Formula, Symmetry, Case, experimental value, Theory, Remark, Result
orthorhombic lanthanum orthoferrite, -, -, -, HSE06, -, Eg^HSE06 3.65 eV
Sn2P2Se6, R-3, -, -, optB86b-vdW, -, heat of formation -0.22 eV/atom
Hg3Ga6S11, P1, -, -, r2SCAN, -, heat of formation -0.63 eV/atom
Li6YScO6, R3, -, -, r2SCAN, -, energy relative to the most stable decomposition products 58 meV per atom
tetragonal magnesium polonide, "P42/mnm, #136", -, -, HSE06 with spin-orbit coupling, -, calculated energy band gap 1.16 eV
Ba2Mn4As2Se3, I-4m2, -, -, r2SCAN+rVV10, -, atomic volume 25.0 Å³ per atom
tetragonal CsRe2P2, "I4/mmm, #139", -, -, r2SCAN, -, site magnetic moment (max.) 0.21 μB; saturation magnetisation μ_0M_s 0.06 T; modulus of the electron spin polarization P(EF) 6 %; E(lowest non-FM order) − E(FM) 0.0 meV per magnetic atom
tetragonal NiTi4BN4, "P4/nmm, #129", -, -, r2SCAN, -, heat of formation -1.49 eV/atom
monoclinic TlBaTaSe4, "P21/m, #11", -, -, PBE, -, calculated density 5.71 g cm⁻³; energy relative to the most stable decomposition products -17 meV per atom; cohesive energy of the solid 4.31 eV/atom
orthorhombic cobalt niobate, "Fddd, #70", -, CoNb2O6 (Pbcn): volume 11.32 Å³/atom (diffraction), "a learned potential, on a structure that the potential relaxed and DFT didn't", -, "MLIP-relaxed volume (no DFT relaxation) 12.46 Å³ per atom; formation energy from a machine-learning potential on its own relaxed structure without DFT relaxation -2.504 eV/atom; MLP-predicted formation energy with respect to competing phases for a structure relaxed by the MLP only, without DFT 63 meV per atom"
Cs2CdBr2Cl2, I4/mmm, -, -, r2SCAN+rVV10, -, atomic volume 34.8 Å³ per atom
hexagonal YbZnGe, "P63/mmc, #194", -, -, r2SCAN, -, shear modulus 41.4 GPa; Young's modulus E 101 GPa
orthorhombic FeNiAs2, "Pmc21, #26", spin-restricted, -, r2SCAN, -, atomic volume 13.4 Å³ per atom
Sr2NiWO6, P2, "double counting: following, kelvin: 600", -, PBEsol+DMFT at 600 K, -, share of the density of states projected onto magnetic ions at the poorer edge of that gap 6 %
triclinic S8I, "P-1, #2", -, -, r2SCAN+D4, -, magnetic moment 0.00 μB/atom
RhAsS, Pca21, -, "RhAsS (pyrite type, Pa-3): density 7.22 g/cm³ (298 K, X-ray density)", r2SCAN, -, calculated density 7.11 g cm⁻³; energy relative to the most stable decomposition products -176 meV per atom; cohesive energy of the solid 4.50 eV/atom
orthorhombic SrPtSi3, "Cmmm, #65", -, -, r2SCAN, -, magnetic moment 0.00 μB/atom
LiH2PO2, C2/m, -, -, rev-vdW-DF2, -, calculated Eg^dir 5.13 eV
orthorhombic K2Ni3Se4, "Fmmm, #69", -, -, r2SCAN, -, calculated density 4.50 g cm⁻³; energy relative to the most stable decomposition products -50 meV per atom; cohesive energy of the solid 3.61 eV/atom
tetragonal NaCaP, "P4/nmm, #129", -, -, r2SCAN, -, heat of formation -0.96 eV/atom
trigonal La2NH3, "P-3m1, #164", -, -, r2SCANh, -, heat of formation -1.02 eV/atom
cubic perovskite LAO, -, -, "La2Al2O6 (R-3c): formation enthalpy -3588 kJ/mol, or -3.7185 eV/atom (298 K)", r2SCAN, -, heat of formation -3.62 eV/atom
triclinic Rb13Fe4O17, "P1, #1", -, -, r2SCAN+U, the magnetic order is undecided, magnetic moment 0.15 μB/atom
CaThF6, Cmmm, -, -, PBEsol, -, atomic volume 12.5 Å³ per atom
orthorhombic La2Ni3, "Cmce, #64", -, -, r2SCAN, -, magnetic moment 0.00 μB/atom
triclinic Na6Ni5Mn6O21(O2), "P1, #1", -, -, r2SCAN+U, -, magnetic moment 0.10 μB/atom
Sr7NbSi2N9, P21/m, -, -, r2SCAN, -, calculated density 4.73 g cm⁻³; energy relative to the most stable decomposition products -10 meV per atom; cohesive energy of the solid 5.00 eV/atom
orthorhombic Cr3BC, "Cmcm, #63", -, -, r2SCAN, -, calculated density 6.43 g cm⁻³; electronic density of states at the Fermi level N(EF) 0.64 per eV per atom
tetragonal Tl2MnSnTe4, "I-42m, #121", -, -, r2SCAN, -, calculated density 6.80 g cm⁻³; energy relative to the most stable decomposition products -9 meV per atom; cohesive energy of the solid 2.87 eV/atom
monoclinic Li2TcI6, "C2/m, #12", -, -, optB88-vdW, -, site magnetic moment (max.) 2.11 μB; saturation magnetisation μ_0M_s 0.00 T; E(lowest non-FM order) − E(FM) -23 meV per magnetic atom
MnSe, P-43m, -, "MnSe (Fm-3m): density 5.45 g/cm³; MnSe (α, Fm-3m): cohesive energy 697.9 kJ/mol (0 K, mass spectrometry)", r2SCAN+rVV10, -, calculated density 4.40 g cm⁻³; energy relative to the most stable decomposition products 65 meV per atom; cohesive energy of the solid 3.95 eV/atom
orthorhombic Hf8Fe11Co4Zn, "Pmm2, #25", -, -, r2SCAN, -, calculated density 11.23 g cm⁻³; energy relative to the most stable decomposition products 44 meV per atom; cohesive energy of the solid 5.35 eV/atom; electronic density of states at the Fermi level N(EF) 0.58 per eV per atom